First-principles data

AlBNSb (space group Pmm2, No. 25), with the lattice vectors of AlBNAs; PBEsol; average nearest-neighbor distance ⟨d$_{NN}$⟩: 1.811 Å; ⟨d$_{NN}$⟩ (Sb site, 2-fold coordination): 2.275 Å
HfTiAg (space group I4mm), +1% biaxial strain in the (100) plane; LDA; density of electronic states g(E) within roughly 0.2 eV on either side of the Fermi level: 0.545 states/eV per atom; mean Fermi speed: 3.885 10⁵ m/s
Sn7S2Se5 (space group C2/m); PBEsol; ⟨d$_{NN}$⟩ (Sn site, 6-fold coordination): 2.942 Å
Cd$_5$S$_2$Se$_2$Te (space group I$\bar{4}$m2, No. 119); PBEsol; heat of formation: -0.53 eV per atom
TaZrSe$_3$Te (space group P3m1, No. 156), with the lattice vectors of TaMoSe$_3$Te; LDA; density of electronic states g(E) within roughly 0.2 eV on either side of the Fermi level: 0.747 states/eV per atom
rocksalt ZrN, +3% biaxial strain parallel to (001), zero out-of-plane strain; RPBE (remark: without LO-TO splitting); maximum zone-center phonon frequency (no LO-TO splitting): 450 cm-1
AgAu$_2$Pt (space group F$\bar{4}$3m, No. 216), with the lattice vectors of AgAu$_2$In; PET-MAD-S 1.6 (machine-learned potential); lowest zone-center optical phonon frequency (negative if imaginary): 54.10 cm-1
K$_4$ZrCO$_6$ (space group Imm2, No. 44); r2SCAN; mean atomic volume: 17.7 Å³/atom
Be2ZnH6 (space group C222); PBEsol (remark: doubtful); electron band mass: 0.49 m₀
V2CO (space group R-3m), -1.5% biaxial strain in the (0001) plane; PBE; mean atomic volume: 9.2 Å³/atom
layered hexagonal AlN (space group P6$_3$/mmc, No. 194), at 10 gigapascals; PW91; calculated band-gap energy: 3.89 eV [expt.: AlN (adamantine, P63mc) at ambient pressure: band gap = 6.2 eV (300 K)]
HfSnO$_4$ (space group I4$_1$/a, No. 88), at 8 gigapascals; MS2; calculated direct band gap: 3.785 eV
WGe (space group P2$_1$3, No. 198); MACE-MPA-0 (machine-learned potential); ω$_{max}$(Γ) of the simulation cell: 244.0 cm-1
CoCrO4 (space group Pnma), +4.5% shear strain between [001] and [100]; PET-OMat-S (machine-learned potential); strain energy per atom: 2.319 meV per atom; shear stress: 1.266 GPa
Cu$_2$BiSb (space group P$\bar{6}$m2, No. 187), (0001) in-plane biaxial strain of -3%; PBEsol+D3(BJ); density of electronic states g(E) within roughly 0.2 eV on either side of the Fermi level: 0.408 states/eV per atom; mean Fermi speed: 8.379 10⁵ m/s
HfPbGeSiO$_8$ (space group P$\bar{1}$, No. 2); r2SCAN; heat of formation: -2.27 eV per atom
Zn3S2Se (space group P3m1), at 6 GPa; PBE; hole effective mass (harmonic mean over directions): 0.339 m₀
CoZnTe$_2$ (space group R3m, No. 160), -3% [1$\bar{1}$00] uniaxial strain; PBE; magnetic moment per atom: 0.47 μB/atom
KMgBi (space group P4/nmm); GW (G₀W₀@PBE); calculated band-gap energy: 0.94 eV [expt.: band gap = 0.02 eV (single crystal, 5.2 K, scanning tunnelling spectroscopy)]
GeSiO4 (space group I41md); PBE; heat of formation: -2.04 eV per atom
GaP (space group P6$_3$mc, No. 186), with the lattice vectors of InP; PET-OMat-S (machine-learned potential); VRH shear modulus G: 33.87 GPa; Hill-averaged Young's modulus: 62.44 GPa; C11: 64.50 GPa; C12: -2.74 GPa; C13: -7.77 GPa; C33: 69.55 GPa [expt.: unstrained GaP (F-43m): Young's modulus = 140 GPa; unstrained GaP (zincblende, F-43m): shear modulus = 58 GPa (isotropic polycrystal average)]
NaLi$_6$BiO$_6$ (space group R$\bar{3}$m, No. 166); PBE; heat of formation: -1.69 eV per atom
Sn₃SSeTe (space group P3m1, trigonal); PBEsol; bulk modulus K: 55 GPa
Ti$_2$PdCoSi$_4$ (space group Pm, No. 6); MACE-MPA-0 (machine-learned potential); mean atomic volume: 14.6 Å³/atom